Calculated properties

When HfZrNi₂Au (Cmmm) is calculated with DFT-LDA, the mean density of states in a window of roughly ±0.2 eV centred on EF is 0.603 states/eV per atom.
We ran DFT-LDA on Cs₂KTiF₆ (Fm3̄m) (-2.25% biaxial strain in the (111) plane) (remark: doubtful: the average over energy may be far from the value at the Fermi level itself, and can even change the other way) and found that its mean density of states in a window of roughly ±0.2 eV centred on EF is 0.811 states/eV per atom.
When Fe₂PtPd₂Ni₂ (C2/m) is calculated with r2SCAN meta-GGA, the mean density of states in a window of roughly ±0.2 eV centred on EF is 0.748 states/eV per atom, the spin polarisation in the vicinity of the Fermi level is -65.41 % and the maximum spin magnetic moment on a single atom is 3.295 μB.
When In₃BN₃P (Cm) is calculated with mBEEF, the mean density of states in a window of roughly ±0.2 eV centred on EF is 0.037 states/eV per atom.
When Mn2CoGe (F-43m) (at 8 GPa) is calculated with r2SCAN meta-GGA (remark: doubtful), the mean density of states in a window of roughly ±0.2 eV centred on EF is 0.454 states/eV per atom, the ⟨vF⟩ is 2.657 10⁵ m/s, the spin polarisation in the vicinity of the Fermi level is 98.59 % and the maximum spin magnetic moment on a single atom is 3.283 μB.
When MnFeCo₂Ni₄ (Pmm2) (-3% biaxial strain in the (001) plane) is calculated with revTPSS, the mean density of states in a window of roughly ±0.2 eV centred on EF is 0.818 states/eV per atom, the spin polarisation in the vicinity of the Fermi level is -42.89 % and the maximum spin magnetic moment on a single atom is 3.212 μB.
When hexagonal tungsten monocarbide (P6̄m2) is calculated with r2SCAN+SOC, the mean density of states in a window of roughly ±0.2 eV centred on EF is 0.133 states/eV per atom.
When KAgCl₃ (R3̄c) (+0.8% biaxial strain in the (0001) plane) is calculated with OFR2, the mean density of states in a window of roughly ±0.2 eV centred on EF is 0.279 states/eV per atom.
We ran TPSS on CdO (cadmium monoxide) (Fm3̄m) and found that its mean density of states in a window of roughly ±0.2 eV centred on EF is 0.222 states/eV per atom and its ⟨vF⟩ is 2.217 10⁵ m/s.
When Sc₃BiN (Pm3̄m) is calculated with HSE06 hybrid DFT, the mean density of states in a window of roughly ±0.2 eV centred on EF is 0.645 states/eV per atom, the polycrystalline shear modulus in the Voigt-Reuss-Hill approximation is 53.71 GPa, the E_Hill is 138.3 GPa, the elastic constant C11 is 175.0 GPa, the elastic constant C12 is 75.35 GPa and the elastic constant C44 is 56.47 GPa.
We ran BEEF-vdW on Ti₃Nb₃Ge₄ (Amm2) (-1% biaxial strain in the (001) plane) and found that its mean density of states in a window of roughly ±0.2 eV centred on EF is 0.418 states/eV per atom, its strain-induced change in total energy is 3.105 meV per atom and its ⟨σ∥⟩ (tension positive) is -2.947 GPa.
When BaSrCd2 (R3m) (on the lattice of BaSrZn2) is calculated with DFT (PBEsol), the mean density of states in a window of roughly ±0.2 eV centred on EF is 1.053 states/eV per atom, the ⟨vF⟩ is 2.596 10⁵ m/s, the polycrystalline shear modulus in the Voigt-Reuss-Hill approximation is 3.64 GPa, the E_Hill is 10.48 GPa, the elastic constant C11 is 54.07 GPa and the elastic constant C12 is 44.65 GPa.
We ran HSE06 hybrid DFT on Hf4Fe3Co (P4/mmm) (remark: doubtful: the cell isn't fully relaxed) and found that its mean density of states in a window of roughly ±0.2 eV centred on EF is 0.415 states/eV per atom, its spin polarisation in the vicinity of the Fermi level is -8.58 % and its maximum spin magnetic moment on a single atom is 2.383 μB.
We ran r2SCAN meta-GGA on BaIr₂Ga₅ (Immm) and found that its mean density of states in a window of roughly ±0.2 eV centred on EF is 0.394 states/eV per atom.
When Ni3Tl2SeS (R3m) (on the lattice of Pd3Tl2SeS) is calculated with BLYP, the mean density of states in a window of roughly ±0.2 eV centred on EF is 0.929 states/eV per atom.
When TaFe₆Ga (P4/mmm) (-1.5% uniaxial strain along [001]) is calculated with r2SCAN meta-GGA, the mean density of states in a window of roughly ±0.2 eV centred on EF is 0.417 states/eV per atom, the spin polarisation in the vicinity of the Fermi level is -55.24 % and the maximum spin magnetic moment on a single atom is 2.345 μB.
We ran DFT (PBEsol) on Pd₅Cu₃ (P4/mmm) (+0.75% shear strain between [100] and [001]) and found that its mean density of states in a window of roughly ±0.2 eV centred on EF is 1.123 states/eV per atom, its strain-induced change in total energy is 0.231 meV per atom and its shearing stress (τ) is 0.739 GPa.
When In₂B₃NSb₄ (R3m) is calculated with r2SCAN meta-GGA, the mean density of states in a window of roughly ±0.2 eV centred on EF is 0.252 states/eV per atom.
When L12 VPd₃ (+3% uniaxial strain along [001]) is calculated with DFT-LDA, the mean density of states in a window of roughly ±0.2 eV centred on EF is 1.216 states/eV per atom, the spin polarisation in the vicinity of the Fermi level is 88.94 % and the maximum spin magnetic moment on a single atom is 1.239 μB.
We ran DFT (PBEsol) on V₅Ru (P4/mmm) and found that its mean density of states in a window of roughly ±0.2 eV centred on EF is 0.915 states/eV per atom, its polycrystalline shear modulus in the Voigt-Reuss-Hill approximation is 82.01 GPa, its E_Hill is 219.3 GPa, its elastic constant C11 is 364.9 GPa, its elastic constant C12 is 151.3 GPa and its elastic constant C13 is 158.9 GPa.
We ran DFT (PBEsol) on Fe₃B₂ (P4/mbm) (at 1.5 GPa) and found that its mean density of states in a window of roughly ±0.2 eV centred on EF is 0.829 states/eV per atom, its spin polarisation in the vicinity of the Fermi level is -25.84 %, its maximum spin magnetic moment on a single atom is 1.804 μB, its magnetocrystalline anisotropy energy (positive for an easy axis) is -0.019 meV per atom, its magnetocrystalline anisotropy constant K (K > 0 for an easy axis) is -0.375 MJ/m³ and its orbital part of the moment on the most strongly magnetic element is 0.035 μB.
When Mg₄Pt₂GaPb (P6̄m2) is calculated with DFT (PBEsol), the mean density of states in a window of roughly ±0.2 eV centred on EF is 0.212 states/eV per atom.
We ran r2SCAN meta-GGA on PbLa2Se3 (P-3m1) and found that its mean density of states in a window of roughly ±0.2 eV centred on EF is 0.411 states/eV per atom.
We ran DFT-LDA on PtLi₈ (I4/mmm) and found that its mean density of states in a window of roughly ±0.2 eV centred on EF is 0.405 states/eV per atom.
When Ru3Pt2NiAl2 (P4/mmm) is calculated with mBEEF, the mean density of states in a window of roughly ±0.2 eV centred on EF is 0.925 states/eV per atom.
When MgIn₂SiSe₆ (R3̄) (on the lattice of MgLa2SiSe6) is calculated with r2SCAN meta-GGA, the mean density of states in a window of roughly ±0.2 eV centred on EF is 0.140 states/eV per atom.
We ran OFR2 on WC-type ruthenium monoboride (+0.8% uniaxial strain along [11-20]) and found that its mean density of states in a window of roughly ±0.2 eV centred on EF is 0.280 states/eV per atom, its ⟨vF⟩ is 6.568 10⁵ m/s, its strain-induced change in total energy is 0.890 meV per atom and its uniaxial stress σ (positive in tension) is 3.582 GPa.
We ran HSE06 hybrid DFT on Cr₃Fe (P6₃/mmc) (remark: doubtful: it relaxed to a cell whose proportions differ from the given one's by over 8%) and found that its mean density of states in a window of roughly ±0.2 eV centred on EF is 1.049 states/eV per atom.
When Ba₂PrRuO₆ (P4/mmm) (+3% uniaxial strain along [100]) is calculated with HLE17 (remark: doubtful), the mean density of states in a window of roughly ±0.2 eV centred on EF is 0.390 states/eV per atom, the spin polarisation in the vicinity of the Fermi level is -86.56 % and the maximum spin magnetic moment on a single atom is 2.038 μB. In experiments on unstrained Ba2PrRuO6 (P21/c), the ordered moment is 2.2 μB (for Pr, give or take 0.1, at 7 K, by neutron diffraction).
We ran r2SCAN+SOC on KOsO₃ (Pm3̄m) and found that its mean density of states in a window of roughly ±0.2 eV centred on EF is 0.578 states/eV per atom.
When Hf3B2N (P-3m1) is calculated with PBEsol+D3(BJ)-ATM, the mean density of states in a window of roughly ±0.2 eV centred on EF is 0.238 states/eV per atom.
When Si2S3 (P-31m) is calculated with LDA+SOC, the mean density of states in a window of roughly ±0.2 eV centred on EF is 0.366 states/eV per atom.